Simulation summary

crystal	space group	system	theory	remark	result	expt.
PtSSe	P21/m, No. 11	-	LDA	doubtful: it includes the strain energy of another functional's geometry	formation energy -0.45 eV per atom	-
ordered Sn0.25Si0.25Ge0.5	P-4m2, No. 115	-	PET-OMat-S (machine-learned potential)	-	volume 25.7 Å³ per atom	-
CGe3(10-10)	P63mc, No. 186	film thickness 6.2 Å	r2SCAN+rVV10	-	work function 4.71 eV	-
WC-type MoN	P-6m2	(11-20) surface, 8.6 Å film	PBE	-	density of states within about 0.2 eV of the Fermi level 0.630 states/eV per atom	-
Ag3Cl4Li(100)	C2/m, No. 12	film thickness 6.4 Å	HSE06@PBE	-	calculated smallest direct gap 3.422 eV	-
MoSeTe3Ti	P3m1, No. 156	neutral vacant Se site (VSe), 24-atom supercell, elemental reference states	PET-OMAD-S (machine-learned potential)	doubtful: it includes the strain energy of another functional's geometry	formation energy 2.03 eV	-
rhombohedral FeF3	R-3c	neutral Kr interstitial, 32-atom cell	PBEsol	not the ground state; doubtful	net spin moment of the cell 40 μB; largest spin moment on one atom 4.169 μB	-
GaN6Sc4Y	P2/m, No. 10	-	PBEsol	-	calculated gap between filled and empty levels 0.191 eV; calculated widest gap near the Fermi level 0.220 eV	-
ordered Ca0.5Sr0.5F2	R-3m, No. 166	neutral F interstitial (F_i), 24 atoms/cell	PBEsol	-	largest shift of a host atom 0.137 Å	-
AsBiCu4P2S4	Pm, No. 6	-	PET-MAD-S 1.6 (machine-learned potential)	-	bulk modulus 70 GPa	-
Au	Fm-3m	-	EAM (force field)	-	volume 16.9 Å³ per atom	volume 16.88 Å³/atom (293 K, diffraction)
Al2NP	R-3m	-	PBEsol	-	density of states within about 0.2 eV of the Fermi level 0.207 states/eV per atom; mean Fermi velocity 8.322 10⁵ m/s; shear modulus (Hill average) 55.39 GPa; Young's modulus (Hill average) 148.0 GPa; elastic constant C11 197.1 GPa; elastic constant C12 122.3 GPa	-
GeN2OSi	P21, No. 4	-	HSE06	-	calculated band gap 5.44 eV	-
ordered Hf0.5Zr0.5N(10-10)	R-3m, No. 166	film thickness 5.5 Å	r2SCAN	-	density of states within about 0.2 eV of the Fermi level 0.360 states/eV per atom	-
CCsNS	-	slab model of the (100) surface, ca. 8 Å thick	HSE06@PBE	-	ionization potential 6.16 eV	-
CdHgMgSe4Zn	Pm, No. 6	-	HSE06@PBE	-	calculated band gap 1.35 eV	-
Nb5Sb4	I4/m	(001) surface, 3.6 Å film	PBEsol	-	density of states within about 0.2 eV of the Fermi level 0.903 states/eV per atom	-
Ba2O6TiZr	Pmm2, No. 25	In-for-Ti substitution (InTi), substitution level 1/4	PBE	doubtful: it includes the strain energy of another functional's geometry	substitution energy 6.57 eV	-
NbVC	P3m1	-	PET-OMat-S (machine-learned potential)	-	shear modulus (Hill average) 75.40 GPa; Young's modulus (Hill average) 201.7 GPa; elastic constant C11 375.8 GPa; elastic constant C12 122.6 GPa; elastic constant C13 127.2 GPa; elastic constant C33 358.8 GPa	-
NbSe2	-	2D form, biaxial strain ε_∥ = -0.75%	LDA	doubtful	density of states within about 0.4 eV of the Fermi level 0.711 states/eV per atom	-
S8Sn3W	R-3m, No. 166	neutral H in an interstitial position (H_i), 24 atoms/cell	PBE	-	density of states within about 0.4 eV of the Fermi level 0.236 states/eV per atom	-
Bi4ClO4P	C2/m, No. 12	-	PBE	-	calculated smallest direct gap 0.338 eV	-
Sb4Se3Te3	P2/m	sheet, 1 layer	r2SCAN+rVV10	-	cleavage energy 0.31 J/m²	-
ordered TiSi0.5Ge0.5(100)	Pmn21, No. 31	film thickness 3.7 Å	r2SCAN	-	work function 4.38 eV	-
ordered Sn0.5Ge0.25Si0.25	P3m1, No. 156	-	PBE	-	lowest optical phonon at the zone centre (negative if imaginary) 41.28 cm⁻¹	-
CoRh(10-10)	P63/mmc, No. 194	film thickness 9.1 Å	WC	-	net magnetic moment 1.19 μB per atom	-
HfS3SeZr	P3m1, No. 156	As-for-S substitution (AsS) (site 1 of 3), substitution level 1/12	PET-OMat-S+D3(BJ) (machine-learned potential)	-	substitution energy 2.83 eV	-
HfO4Sn(100)	P-421m, No. 113	film thickness 4.8 Å	PBE	-	mean distance to the nearest neighbour 1.990 Å; distance between the film's outermost nuclei 4.450 Å; shortest distance between two atoms 1.966 Å	-
CHf	-	slab model of the (001) surface, roughly 9 Å in thickness, outermost Hf sites occupied by Zr	PBE	-	mean distance to the nearest neighbour 2.288 Å; height between the outermost atoms 6.983 Å; distance from a replaced site to the nearest atom of the rest of the film 2.260 Å	-
CrB-type YGe	Cmcm	(010) surface, 16.1 Å film	SevenNet-l3i5 (machine-learned potential)	-	surface energy 0.67 J/m²	-
ZrWO4	Pc	-	PBEsol	-	density of states within about 0.4 eV of the Fermi level 0.353 states/eV per atom	-
hexagonal CdS	-	-	HSE06@PBE	-	calculated smallest direct gap 2.126 eV	band gap 2.4 eV (bulk)